In₃AlP₃As [Pmm2, no. 25] by revTPSS (remark: doubtful: it includes the strain energy of another functional's geometry) => heat of formation -0.24 eV per atom
magnesium oxide (MgO) [I4/m, no. 87] by PBEsol => cell volume per atom 14.2 Å³/atom [lab value: MgO (Fm-3m): volume 9.35 Å³/atom (300 K, diffraction)]
Ta₂TiMo₉ [Immm, no. 71] by PET-OMat-S (machine-learned potential) => cell volume per atom 16.1 Å³/atom
Hf₂MoPd [P4/mmm, no. 123] by r²SCAN => ρ_0λ within the basal plane 10.50 10⁻¹⁶ Ω m², ρ_0λ along c 16.73 10⁻¹⁶ Ω m²
Lu₂SbTe [R3m, no. 160] by PBEsol => cell volume per atom 27.1 Å³/atom
TiIr [Cmmm, no. 65], +1.5% biaxial strain parallel to (001), zero out-of-plane strain by r²SCAN => DOS within ~0.2 eV of E_F 0.653 states/eV per atom, mean Fermi velocity ⟨v_F⟩ 3.577 10⁵ m/s, energy difference ΔE with respect to the unstrained lattice 11.63 meV/atom, average in-plane stress (σ_xx + σ_yy)/2 (tensile > 0) 8.000 GPa
LiRb2TeF [P4/mmm] by PBEsol => B_0 23 GPa
SnGe₅ [P6₃mc, no. 186] by r2SCAN+SOC (remark: doubtful: it includes the strain energy of another functional's geometry) => heat of formation 0.06 eV per atom
SiSn [P6̄m2, no. 187], under biaxial strain of +1.6% in the (0001) plane by HSE06 => calculated band-gap energy 0.43 eV
Rb₂AuCuSe₂ [C2/m, no. 12] by SevenNet-0 (machine-learned potential) (remark: without LO-TO splitting) => highest-frequency Γ mode without LO–TO splitting 260 cm⁻¹
Y₂CN₂O₂ [P6₃/mmc, no. 194] by HSE06 => calculated band-gap energy 5.20 eV
FrNa4Br5 [Immm] by PET-MAD-S 1.6 (machine-learned potential) => heat of formation -1.84 eV per atom
Ga₂Al₃P₅ [C2, no. 5], at the lattice parameters of Ga₂Al₃As₅ by rSCAN => calculated band-gap energy 2.10 eV
PbBrI [P21/m] by DD-RSH-CAM => calculated band-gap energy 3.77 eV
Ag₂ZnGeSe₄ [I4̄, no. 82] by rMS-RPBEl => heat of formation -0.26 eV per atom
VCu₂Al [Fm3̄m, no. 225] by PBEsol => heat of formation -0.04 eV per atom